Calculated properties

r2SCAN+rVV10 gives a tetragonal TmOI(001)/NaCl-type KH(100) junction a work of separation W_sep of 0.169 J/m², a minimum distance across the interface d_min of 3.92 Å and an interface dipole Δ of -0.0292 eV.
r²SCAN gives α-pentatantalum trisilicide [I4/mcm, no. 140] a V/N of 15.8 A^3/atom. Experimentally, it has a volume of 15.76 Å³/atom (diffraction).
HSE06 + spin-orbit coupling gives AlAs0.875Sb0.125/In0.1875Al0.8125As on AlAs(001) a ΔEc (In0.1875Al0.8125As relative to AlAs0.875Sb0.125) of 0.104 eV, a ΔEv (AlAs0.875Sb0.125 relative to In0.1875Al0.8125As) of 0.119 eV, a calculated bandgap of AlAs0.875Sb0.125 of 1.65 eV and a calculated bandgap of In0.1875Al0.8125As of 1.87 eV.
r2SCAN with HSE06 band edges gives the MoSi2/AlSb(001) metal-semiconductor junction (remark: this method failed a lab check: a barrier's change between two contacts on one III–V crystal; this method failed a lab check: a barrier's change between two nitrides or other such compounds on Si or Ge) an n-type Schottky barrier height of 1.04 eV and a p-type Schottky barrier height of 0.527 eV.
r2SCAN+rVV10 predicts that an orthorhombic CuSbS2(001)/monoclinic Ga2O3(100) junction has a work of separation W_sep of 0.409 J/m², a minimum distance across the interface d_min of 2.86 Å and an interface dipole Δ of -0.380 eV.
r2SCAN+rVV10 with HSE06 band edges predicts that the D019 Ti3Al(20-21)/tetragonal HgCdTe2(100) [zincblende (110)] interface (remark: this method failed a lab check: a barrier's change between two metals on one substrate) has an n-type Schottky barrier height of -0.432 eV and a p-type Schottky barrier height of 0.865 eV.
HSE06 with r2SCAN's spin-orbit shift gives monolayer ZrSeS stacked on monolayer MoSeTe (remark: unreliable, as it has next to no gap) a calculated bandgap of MoSeTe of 1.59 eV and a calculated bandgap of ZrSeS of 1.38 eV.
HSE06 + spin-orbit coupling gives the interface of Si0.53125Ge0.46875 with Si0.03125Ge0.84375Sn0.125, coherently strained to (001)-oriented Ge a ΔEc (Si0.03125Ge0.84375Sn0.125 relative to Si0.53125Ge0.46875) of 0.323 eV, a ΔEv (Si0.53125Ge0.46875 relative to Si0.03125Ge0.84375Sn0.125) of -0.532 eV, a calculated bandgap of Si0.53125Ge0.46875 of 0.646 eV and a calculated bandgap of Si0.03125Ge0.84375Sn0.125 of 0.436 eV.
r2SCAN+rVV10 predicts that a tetragonal Sn(100)/cubic La(111) junction has a work of separation W_sep of 2.22 J/m², a minimum distance across the interface d_min of 3.06 Å and a ΔΦ (Sn relative to La) of 0.704 eV.
r2SCAN+rVV10 predicts that the Li3PO4(110)–Ag(111) interface (remark: this method failed a lab check: a work of adhesion's change between two substrates) has a work of separation W_sep of 0.400 J/m², a work of adhesion (limited to the metal's work of cohesion) of 0.399 J/m² and an angle of contact of 133 deg.
r2SCAN+rVV10 with HSE06 band edges predicts that C2/m MgV2O6(001) on P42/mnm GeO2(101) has a ΔEv (MgV2O6 relative to GeO2) of -1.35 eV and a ΔEc (MgV2O6 relative to GeO2) of -1.12 eV.
r²SCAN gives the ZrO2–Al3Ti interface (remark: a learned potential made the glass) a vacuum work function of the electrode cleaved from the insulator of 4.13 eV and a work of separation with slabs frozen at the interface geometry of 2.13 J/m².
r2SCAN+rVV10 gives a cubic ErSb(100)/cubic TiC(100) junction a work of separation W_sep of 1.47 J/m², a minimum distance across the interface d_min of 2.28 Å and a ΔΦ (ErSb relative to TiC) of -0.434 eV.
r2SCAN+rVV10 predicts that a B2 PrCd(100)/tetragonal WO3(001) junction has a minimum distance across the interface d_min of 2.42 Å and an interface dipole Δ of -2.86 eV.
r2SCAN+rVV10 with HSE06 band edges predicts that the rhombohedral MgCN2(01-12)/rhombohedral Al2O3(01-12) interface has a ΔEv (MgCN2 relative to Al2O3) of 1.42 eV and a ΔEc (MgCN2 relative to Al2O3) of -1.75 eV.
r2SCAN+rVV10 gives I4/mmm In(101) on I41/amd YSi2(001) a work of separation W_sep of 1.27 J/m², a minimum distance across the interface d_min of 2.72 Å and a ΔΦ (In relative to YSi2) of -0.561 eV.
r2SCAN+rVV10 predicts that I41/amd BaCu2O2(001) on Cmc21 BaMgF4(010) has a work of separation W_sep of 0.798 J/m², a minimum distance across the interface d_min of 2.52 Å and an interface dipole Δ of -0.949 eV.
r2SCAN+rVV10 with HSE06 band edges gives the orthorhombic CaZrO3(100)/cubic PbTe(110) interface a ΔEv (CaZrO3 relative to PbTe) of -3.26 eV and a ΔEc (CaZrO3 relative to PbTe) of 1.98 eV.
r2SCAN+rVV10 with HSE06 band edges predicts that I4/mmm La2O2Te(103) on I4/mmm Nd2O2Te(103) (remark: 4f levels left out) has a ΔEv (La2O2Te relative to Nd2O2Te) of 0.0214 eV and a ΔEc (La2O2Te relative to Nd2O2Te) of 0.466 eV.
r2SCAN+rVV10 predicts that an orthorhombic RuB2(110)/orthorhombic InOF(100) junction has a minimum distance across the interface d_min of 1.42 Å and an interface dipole Δ of -0.302 eV.
r2SCAN+rVV10 gives Ir(111) on Ti-ended PbTiO3(100) (tetragonal perovskite structure) (remark: this method failed a lab check: a work of adhesion's change between two substrates) a work of separation W_sep of 1.62 J/m², a work of adhesion (limited to the metal's work of cohesion) of 1.62 J/m² and an angle of contact of 116 deg.
r2SCAN+rVV10 gives a cubic YZn(100)/tetragonal CoPt(100) junction a work of separation W_sep of 4.83 J/m², a minimum distance across the interface d_min of 2.71 Å and a ΔΦ (YZn relative to CoPt) of -1.61 eV.
HSE06 + spin-orbit coupling predicts that Zn0.5625Cd0.4375Se/Zn0.0625Cd0.5625Mg0.375Se on Zn0.625Cd0.375Se(001) has a ΔEc (Zn0.0625Cd0.5625Mg0.375Se relative to Zn0.5625Cd0.4375Se) of 0.0613 eV, a ΔEv (Zn0.5625Cd0.4375Se relative to Zn0.0625Cd0.5625Mg0.375Se) of 0.228 eV, a calculated bandgap of Zn0.5625Cd0.4375Se of 1.80 eV and a calculated bandgap of Zn0.0625Cd0.5625Mg0.375Se of 2.09 eV.
r2SCAN+rVV10 predicts that a cubic TmAu(110)/hexagonal Hf(10-10) junction, fit 4 has a work of separation W_sep of 2.94 J/m², a minimum distance across the interface d_min of 2.70 Å and a ΔΦ (TmAu relative to Hf) of -0.361 eV.